2H-MoTe2 (space group P63/mmc), -1% uniaxial strain along [11-20]
functional: DFT-LDA
calculated band gap: 0.75 eV
observed: unstrained MoTe2 (2H, P63/mmc): band gap 1.0 eV

monoclinic AuGeTaO5 (space group C2/c)
functional: HSE
calculated direct gap Eg,dir: 3.096 eV

rhombohedral PbTlTeBr (space group R3m)
functional: PET-OMAD-S (machine-learned potential)
lowest optical phonon frequency at Γ (imaginary shown as negative): 42.68 cm-1

rhombohedral InSCl (space group R3m)
functional: HSE06+BSE
BSE refractive index at 589 nm: 2.366

orthorhombic Zn4PbSe5 (space group Imm2)
functional: r²SCAN
remark: without LO-TO splitting
highest Γ-point phonon frequency: 221 cm-1

spinel Si3N4, strained +1.8% in shear between [001] and [110]
functional: DFT-LDA
calculated band gap: 3.15 eV
observed: unstrained Si3N4 (γ, spinel, Fd-3m): band gap 5.05 eV

rhombohedral ZnCaO2 (space group R-3m)
functional: GGA-PBEsol
remark: without LO-TO splitting
highest Γ-point phonon frequency: 761 cm-1

rhombohedral Ga2Zn3Se6 (space group R3)
functional: GGA-PBEsol
remark: doubtful
low-frequency dielectric constant: 10.7

hexagonal AlSb (space group P63/mmc), (0001) in-plane biaxial strain of +2%, no out-of-plane cell relaxation
functional: rMS-RPBEl
density of states within about 0.2 eV of the Fermi energy: 0.381 states/eV per atom
average Fermi velocity: 8.348 10⁵ m/s
avg. in-plane stress (+ = tension): 2.513 GPa

hexagonal Ba3BPO3 (space group P63/mmc)
functional: r²SCAN+D3(BJ)
Γ-point frequency of the computational cell's topmost phonon branch: 1207 cm-1

SrIrFeB2 (space group I-4m2)
functional: GGA-PBEsol
transverse elastic wave velocity in the polycrystal: 2.658 km s⁻¹
elastic Debye temperature θD: 356.1 K

tetragonal In2AuPd (space group P4/mmm), under 15 GPa pressure
functional: HSE
density of states within about 0.2 eV of the Fermi energy: 0.208 states/eV per atom
average Fermi velocity: 12.27 10⁵ m/s

trigonal MgHg5Se2Te4 (space group P3m1)
functional: GGA-PBEsol
E_form: -0.27 eV per atom

YSeCl (space group F-43m)
functional: GGA-PBEsol
median energy of optical transitions: 5.325 eV
νH: 0.371

cubic W2TaTi (space group F-43m)
functional: GGA-PBEsol
compression modulus: 235 GPa

ZrSi2-type HfSi2
functional: r²SCAN+rVV10+SOC
atomic volume: 16.0 A^3/atom
observed: volume 16.23 Å³/atom (diffraction)